Calculated properties

Q: What does GGA-PBEsol give for Cs2TiBr4I2 in Immm?
A: The volume is 36 Å³/atom.

Task: estimate the HSE06 result for ordered Ta0.5Nb0.5As in Imm2 ((001) in-plane biaxial strain of +1.2%).
Answer: volume 17 Å³/atom

Task: estimate the r²SCAN+D3(BJ) result for C5Cl3BrOS in P21/c.
Answer: volume 20 Å³/atom

Task: estimate the SevenNet-l3i5 (machine-learned potential) result for YNi3 in R-3m.
Answer: volume 14 Å³/atom
Measurements on it find a volume of 14.57 Å³/atom (diffraction).

Task: estimate the HSE06 result for ordered Cs0.5Rb0.5CaAs in P4mm.
Answer: volume 36 Å³/atom

Q: What does r²SCAN+D3(BJ) give for C2N2S3 in Pnma (external pressure of 8 GPa)?
A: The volume is 14 Å³/atom.
In experiments on C2N2S3 (Pnma) at ambient pressure, the volume is 20.20 Å³/atom (diffraction).

Q: What does GGA-PBEsol give for ScCoZn in Imma (+1% biaxial strain in the (100) plane)?
A: The volume is 14 Å³/atom.

Task: estimate the GGA-PBEsol result for Ga3AlP2SbAs in P1 (at 4 GPa).
Answer: volume 22 Å³/atom